Formula, Space group, System, Functional, Remark, Result, experimental value
trigonal MgZn5O6, P3m1, -1% biaxial strain parallel to (0001), PBE, -, volume 12.2 Å³/atom, -
orthorhombic MoSnO4, Pmn21, -, CHGNet 0.3.0 (machine-learned potential), without LO-TO splitting, top optical phonon 592 cm-1, "MoSnO4 (P213): highest zone-centre phonon = 911 cm⁻¹ (nanostructure, Raman)"
trigonal MgZnO2, P3m1, -1.5% biaxial strain parallel to (0001), PBEsol, -, "hole mass (harmonic mean over directions) 0.802 m_e; energy relative to the unstrained cell 4.511 meV/atom; mean in-plane stress, positive in tension -3.895 GPa", -
C15 ScNi2, -, -, rSCAN, -, density of states within about 0.2 eV of the Fermi level 0.680 states/eV per atom, -
cubic Mg3Cu3Sb4, P-43m, -, PBEsol+D3, -, density of states within about 0.2 eV of the Fermi level 0.455 states/eV per atom, -
Cs2AgInBr3Cl3, Cmmm, -, PET-OMAD-S (machine-learned potential), -, energy of formation -1.31 eV/atom, -
orthorhombic Ga5AlAs6, C222, -1% biaxial strain parallel to (001), HSE06@PBE, -, theoretical band gap 1.08 eV, -
rhombohedral HgZnTe2, R3m, +3.6% biaxial (11-20) strain at constant perpendicular cell length, MACE-MPA-0 (machine-learned potential), -, lowest optical phonon at the zone centre (negative if imaginary) 34.36 cm⁻¹, -